compound & symmetry & case & theory & result & measured \\
\hline
RuCuCe$_{2}$Si$_{2}$ & P$\bar{4}$m2 & (001) in-plane biaxial strain of -1.5% & DFT-PBEsol & spin polarization around the Fermi energy 37.66 %; largest atomic spin magnetic moment 0.405 Bohr magnetons; E$_{strained}$ − E$_{unstrained}$ 2.665 meV atom⁻¹; avg. in-plane stress (+ = tension) -1.600 GPa & - \\
SrPbW2O8 & I-4 & - & DFT-PBEsol & computed VBM–CBM gap 3.41 eV & - \\
Al$_{8}$Au & I4/mmm & (100) in-plane biaxial strain of -1.5% & EAM (force field) & mean atomic volume 16.6 Å³/atom & - \\
MgZn3Cd2S2Se4 & Cm & - & DFT (r2SCAN) & lattice parameter a 21.35 Å; unit-cell parameter b 4.056 Å; cell length c 6.683 Å; crystal density 4.737 g/cm^3; average nearest-neighbor distance 2.449 Å; conventional-cell β 90.12 deg & - \\
Nb$_{3}$VC$_{2}$N$_{2}$ & P3m1 & - & DFT (r2SCAN) & electronic density of states near the Fermi level (within about 0.2 eV) 0.572 states/eV per atom; G$_{VRH}$ 163.8 GPa; Young's modulus E in the Hill approximation 415.8 GPa; elastic stiffness c11 534.2 GPa; elastic stiffness c12 191.9 GPa; elastic stiffness c13 120.7 GPa & - \\
CdBa$_{2}$S$_{3}$ & Pnma & - & DFT-PBEsol & mean atomic volume 27.3 Å³/atom & volume = 27.77 Å³/atom (diffraction) \\
LaAu4Ga3 & P4/mmm & - & PET-OMAD-S (machine-learned potential) & frequency of the lowest Γ-point optical mode (negative values denote imaginary frequencies) 18.56 cm^-1 & - \\
RhCo4Ga5 & P4/mmm & - & SevenNet-l3i5 (machine-learned potential) & mean atomic volume 12.4 Å³/atom & - \\
Mg2Pt3Si & R-3m & - & rev-vdW-DF2 & electronic density of states near the Fermi level (within about 0.2 eV) 0.239 states/eV per atom & - \\
Ni$_{4}$Ir & I4/mmm & - & SevenNet-l3i5 (machine-learned potential) & frequency of the lowest Γ-point optical mode (negative values denote imaginary frequencies) 83.41 cm^-1 & - \\
Sr2Ca2MgCdP4 & Cm & - & MACE-MPA-0+D3(BJ) (machine-learned potential) & mean atomic volume 23.7 Å³/atom & - \\
VB$_{4}$ & Immm & in the NbB$_{4}$ lattice & HISS & electronic density of states near the Fermi level (within about 0.2 eV) 0.272 states/eV per atom & - \\